Calculated properties

formula & space group & case & functional & remark & result & measured \\
\hline
SiC2N4 & Pn-3m, cubic & under 4 GPa & DFT (r2SCAN) & - & lowest zone-centre optic mode frequency (negative when imaginary) -161.3 cm⁻¹; ⟨ε_∞⟩ 2.485; static refractive index n(0) averaged over directions 1.577; birefringence (n_e − n_o) 0.000 & - \\
white tin (tin) & - & (110) in-plane biaxial strain of +2%, no out-of-plane cell relaxation & DFT (LDA) & without LO-TO splitting & top zone-centre optical mode 127 cm⁻¹ & unstrained Sn (β-Sn, I41/amd): highest zone-centre phonon = 132.5 cm⁻¹ (Γ5 mode, neutron scattering) \\
Sr2HfPtO6 & C2/m, monoclinic & (001) in-plane biaxial strain of +1.5% & hybrid DFT (HSE06) & - & theoretical E_g 3.40 eV & - \\
FrBe2BO3F2 & R32, rhombohedral & (0001) in-plane biaxial strain of -1% & hybrid DFT (HSE06) & - & theoretical minimum direct band gap 7.261 eV & - \\
HfSe & I41md, tetragonal & - & DFT-PBEsol & - & V/N 18.9 Å³/atom & - \\
Y4SiGe3O14 & Pm, monoclinic & - & DFT (r2SCAN) & - & theoretical density 4.627 g/cc; mean distance to the closest neighbouring atom 1.797 Å; unit-cell edge length a 5.207 Å; unit-cell parameter b 8.098 Å; c lattice constant 7.478 Å; lattice parameter β (conventional cell) 110.0 ° & - \\
Sn2TeSe6 & C2/m, monoclinic & - & r²SCAN+rVV10 & - & lowest zone-centre optic mode frequency (negative when imaginary) 46.34 cm⁻¹ & - \\
Ru3Ga & Fm-3m, cubic & - & hybrid DFT (HSE06) & - & net magnetization 0.73 μB/atom & - \\
P (phosphorus) & P2/m, monoclinic & - & r²SCAN+D3(BJ) & doubtful: the gap is so narrow that the bands may be crossed or inverted & theoretical E_g 0.09 eV & P (black phosphorus, Cmce): band gap = 0.36 eV (powder, microwave conductivity) \\
Ca2SnSe3 & P-3m1, trigonal & - & hybrid DFT (HSE06) & - & effective mass of electrons 0.25 m0 & - \\
Ba3SiSeS3O & R3m, rhombohedral & - & DFT (LDA) & - & theoretical E_g 2.64 eV & - \\
B3AlP2As2 & R3m & - & DFT-PBEsol & - & density of states N(E) averaged over approximately E_F ± 0.2 eV 0.198 states/eV per atom; Hill-averaged shear modulus G_H 58.15 GPa; Young's modulus (Voigt–Reuss–Hill average) 150.3 GPa; c11 218.0 GPa; c12 38.42 GPa; c13 74.64 GPa & - \\